Computed values

* Co3GePdSi3 (space group Pm, no. 6): r²SCAN density of states within about 0.2 eV of the Fermi energy 0.270 states/eV per atom
* LaLi2In (space group Fm-3m): GGA-PBE density of states within about 0.2 eV of the Fermi energy 0.294 states/eV per atom, average Fermi velocity 3.723 10⁵ m/s
* CoFe2Pt (space group P-6m2, no. 187): SevenNet-0 (machine-learned potential) bulk modulus B0 265 GPa
* AlNbRu6 (space group P4/mmm, no. 123), +3.6% biaxial strain in the (001) plane, other dimensions held: GGA-PBEsol density of states within about 0.2 eV of the Fermi energy 1.459 states/eV per atom, E(ε) − E(0) 61.48 meV atom⁻¹, direction-averaged in-plane stress σip (positive for tension) 18.00 GPa
* C2MoSi (space group P3m1, no. 156): LDA (remark: doubtful) density of states within about 0.2 eV of the Fermi energy 0.283 states/eV per atom
* Ni2GeSi (space group P21/m): r²SCAN (remark: doubtful: it includes the strain energy of another functional's geometry) heat of formation -0.4 eV/atom
* GeNbSiTi (space group Pmmm, no. 47): GGA-PBEsol heat of formation -0.4 eV/atom
* hexagonal close-packed lithium: revPBE V/N 21 Å³/atom; vs experiment: volume = 21.34 Å³/atom (78 K, diffraction)
* Zn2SSe (space group P3m1): HSE06@PBE theoretical lowest direct bandgap 2.569 eV
* Ga2O3 (space group P3121): GGA-PBEsol εs 11; vs experiment: Ga2O3 (β, C2/m): static permittivity = 10.2 (297 K, at 5 to 500 kHz)
* rock-salt indium nitride: GGA-PBEsol longitudinal sound velocity vl (polycrystalline) 6.128 km s⁻¹, shear sound speed (polycrystalline) 3.511 km s⁻¹, Debye temperature from elastic constants 500.4 K; vs experiment: InN (P63mc): Debye temperature = 660 K (298 K)
* ordered GeS0.5Se0.5 (space group R-3m, no. 166), at 6 GPa: r²SCAN V/N 19 Å³/atom
* CoZnO2 (space group P3m1), -1% biaxial strain in the (0001) plane: LDA (remark: not the ground state) average Fermi velocity 1.487 10⁵ m/s, spin polarization near the Fermi level -43.49 %, maximum atom-resolved spin moment 2.140 μB, E(ε) − E(0) 1.655 meV atom⁻¹, direction-averaged in-plane stress σip (positive for tension) -2.269 GPa
* AgBr2Cu (space group P-4m2, no. 115): GGA-PBEsol heat of formation -0.4 eV/atom
* BiBr6Cs2Tl (space group Fm-3m, no. 225): GGA-PBE cell parameter a 12.10 Å, ρ 4.348 g/cm³, average nearest-neighbour interatomic distance 3.187 Å
* COV2 (space group R-3m, no. 166), -4.5% biaxial strain in the (0001) plane: GGA-PBEsol density of states within about 0.2 eV of the Fermi energy 0.615 states/eV per atom, average Fermi velocity 3.656 10⁵ m/s, E(ε) − E(0) 63.68 meV atom⁻¹, direction-averaged in-plane stress σip (positive for tension) -26.12 GPa
* CN2Ti2Zr (space group P3m1, no. 156), +1% uniaxial strain along [1-100]: r²SCAN cell parameter a 3.138 Å, unit cell dimension c 7.584 Å, ρ 5.863 g/cm³, average nearest-neighbour interatomic distance 2.170 Å, minimum first-shell distance around C 2.159 Å, longest center-to-vertex distance in the C coordination polyhedron 2.270 Å
* H2MnO2 (space group C2/m), +2% uniaxial strain along [100]: rev-vdW-DF2 V/N 9 Å³/atom; vs experiment: unstrained H2MnO2 (P-3m1): volume = 8.20 Å³/atom (300 K, diffraction)
* ruthenium diselenide (space group Pnnm, no. 58): GW (G₀W₀@PBE) theoretical energy gap 0.7 eV; vs experiment: RuSe2 (pyrite, Pa-3): optical gap = 1.0 eV (polycrystal)
* NbO6SnSr2 (space group I4/m, no. 87): MACE-MPA-0 (machine-learned potential) heat of formation -2.6 eV/atom
* tungsten trioxide (space group Pm-3m, no. 221), -0.5% biaxial strain in the (001) plane: GGA-PBE theoretical lowest direct bandgap 1.699 eV; vs experiment: unstrained WO3 (P21/c): smallest direct gap = 3.5 eV (direct optical gap, photoelectrochemical)
* SiC (space group P-6m2): r²SCAN V/N 9 Å³/atom; vs experiment: SiC (R3m): volume = 10.35 Å³/atom (diffraction)
* ordered W0.75Mo0.25O3 (space group I4mm, no. 107), -0.8% uniaxial strain along [110]: HSE06@PBE theoretical lowest direct bandgap 1.996 eV
* PdNb2S6, sheet, -2% biaxial strain in its plane: GGA-PBEsol average nearest-neighbour interatomic distance 2.378 Å, geometric thickness (center to center of the outermost atoms) 3.730 Å, minimum first-shell distance around S 2.310 Å, longest center-to-vertex distance in the S coordination polyhedron 2.572 Å
* RuPdPtNi (space group Pmmm), on the lattice of RuCoPtNi: vdW-DF-cx net spin moment 0.0 Bohr magnetons per atom
* H6Mg2Os (space group Fm-3m, no. 225), +2% biaxial strain in the (111) plane: GW (G₀W₀@PBE) theoretical lowest direct bandgap 4.593 eV
* Cd2GeO6Sn (space group R3, no. 146), on the lattice of Cu2SnGeO6: GGA-PBEsol softest optical mode frequency at q = 0 (negative if unstable) 83.31 cm^-1
* La2Ni2Ga3Al (space group Amm2), -3% biaxial strain in the (010) plane: GGA-PBEsol cell parameter a 4.053 Å, lattice parameter b 4.310 Å, unit cell dimension c 17.01 Å, ρ 7.057 g/cm³, average nearest-neighbour interatomic distance 2.555 Å, minimum first-shell distance around La 3.118 Å
* In2S3 (space group R-3c): LDA (remark: doubtful: the gap is so narrow that the bands may be crossed or inverted) theoretical energy gap 0.0 eV; vs experiment: In2S3 (β, I41/amd): band gap = 2.0 eV
* ordered W0.5Mo0.5Te2, sheet, +2.4% biaxial strain in its plane: GGA-PBE (remark: doubtful) density of states within about 0.2 eV of the Fermi energy 0.169 states/eV per atom
* AlBi2O6Ru (space group Pmm2, no. 25): GGA-PBE V/N 12 Å³/atom
* potassium manganese fluoride (space group P4/mmm, no. 123), on the lattice of KFeF3: LDA (VWN) maximum atom-resolved spin moment 4.293 μB; vs experiment: KMnF3 (Pnma): ordered moment = 4.8 μB (for Mn, give or take 0.2, at 10 K, by neutron diffraction, on a powder)